| Crystal | Space group | System | Functional | Remark | Calculated bandgap [eV] | experimental value |
|---|---|---|---|---|---|---|
| ordered Ge₀.₅Sn₀.₅S₀.₅Se₁.₅ | - | 2D form, cell parameters taken from TiSnSSe₃ | DFT-PBE | doubtful: the gap is so narrow that the bands may be crossed or inverted | 0.1 | - |
| cubic CdV₂Se₄ | #227 | - | SCAN | - | 0.0 | - |
| monoclinic CsYZn₈ | #12 | - | DFT-PBE | - | 0.0 | - |
| BaPbHf2O6 | P4/mmm | +6.75% shear strain between [110] and [001] | HSE06@PBE | - | 4.7 | - |
| hexagonal BP | #194 | at 3 gigapascals | hybrid DFT (HSE06) | - | 0.0 | BP (zinc blende, F-43m) at ambient pressure: band gap = 2.0 eV |
| β-Zn₂V₂O₇ | #12 | at 1.5 gigapascals | DFT-PBE | - | 2.1 | - |
| cubic Na₂AgSbBr₆ | #225 | - | DFT-PBEsol | - | 0.6 | - |
| tetragonal ordered Sr₀.₅Ca₀.₅RuO₃ | #123 | at 8 gigapascals | hybrid DFT (HSE06) | - | 0.0 | - |
| orthorhombic BaSrTiPbO₆ | #25 | ε_biax = +2.4% in the (001) plane | DFT (r2SCAN) | - | 1.4 | - |
| monoclinic CaNiSi₂O₆ | #15 | -2% uniaxial strain parallel to [001] | PBE+U | - | 4.5 | - |
| tetragonal ScSi₂TaO₈ | #119 | - | hybrid DFT (HSE06) | - | 5.2 | - |
| HfZrO4 | P-4m2 | at 12 GPa | vdW-DF | - | 4.2 | - |
| wurtzite GaAs | - | +3.6% uniaxial strain parallel to [11-20] | DFT-PBE | - | 0.0 | unstrained GaAs (F-43m): band gap = 1.35 eV (direct) |
| InGaN2 | R3m | - | hybrid DFT (HSE06) | - | 1.1 | In0.5Ga0.5N (alloy, wurtzite, P63mc): band gap = 1.75 eV (film, 295 K, optical absorption) |
| Ti4CN3 | Cmmm | +1.6% biaxial strain in the (010) plane, other dimensions held | DFT-PBE | - | 0.0 | - |
| hexagonal AlB₅N₆ | #189 | +3% uniaxial strain parallel to [1-100] | GW (G₀W₀@PBE) | - | 5.3 | - |
| Zr3VC4 | Pm-3m | -1% biaxial strain in the (110) plane | WC | - | 0.0 | - |
| orthorhombic OsSe₂ | #58 | cell parameters taken from FeSe₂ | GW (G₀W₀@PBE) | - | 0.6 | - |
| SnGe3O8 | C2/m | +1% uniaxial strain along [001] | r2SCAN+rVV10 | - | 2.3 | - |
| rhombohedral ordered CdSn₀.₅Ge₀.₅O₃ | #146 | - | PBE+U+D3 | - | 0.9 | - |
| rhombohedral ordered Al₀.₅Ga₁.₅O₃ | #146 | ε_biax = -2% in the (0001) plane | PBE+D3 | - | 3.3 | Al0.5Ga1.5O3 (alloy, monoclinic beta, C2/m): band gap = 5.15 eV (film, XPS energy loss onset) |
| lithium niobite (LiNbO₂) | - | ε_biax = -1% in the (0001) plane | HSE06@PBE | - | 2.5 | - |
| ordered Hf₀.₅Zr₀.₅SSe | - | 2D form | DFT-PBE | - | 0.7 | - |
| cubic Ti₃SiC₄ | #215 | - | r2SCAN+SOC | - | 1.0 | - |
| orthorhombic ordered In₀.₈Ga₀.₂Sb | #44 | -1.2% uniaxial strain parallel to [001] | DFT-PBE | - | 0.0 | unstrained In0.8Ga0.2Sb (alloy, F-43m): band gap = 0.23 eV (polycrystal, 300 K, electrical and optical) |
| monoclinic SnSiGe | #8 | (100)-plane biaxial strain: +1.6%, cell clamped out of plane | DFT (r2SCAN) | - | 0.3 | - |
| thortveitite-type Sc₂Si₂O₇ | - | ε_biax = -1% in the (001) plane | DFT-PBE | - | 4.4 | - |
| 1T-HfS₂ | - | uniaxial strain ∥ [1-100]: +2%, transverse dimensions constant | GW (G₀W₀@PBEsol) | - | 1.7 | unstrained HfS2 (P-3m1): band gap = 1.96 eV (indirect) |
| rhombohedral SnMgSTe | #160 | (0001)-plane biaxial strain: -1.5%, cell clamped out of plane | HSE06@PBE | - | 0.4 | - |
| orthorhombic ordered Hf₀.₂₅Ti₀.₇₅O₂ | #71 | ε_biax = +1.5% in the (001) plane | AM05 | - | 1.9 | - |
| rhombohedral ordered GeSc₂Se₁.₅Te₂.₅ | #160 | - | DFT (LDA) | - | 0.0 | - |
| LiInO2 | P4/nmm | +1.5% biaxial strain in the (001) plane, other dimensions held | GW (G₀W₀@PBEsol) | - | 2.6 | LiInO2 (I41/amd): optical gap = 4.0 eV (from a Tauc plot, at an unstated temperature, by diffuse reflectance, on a powder) |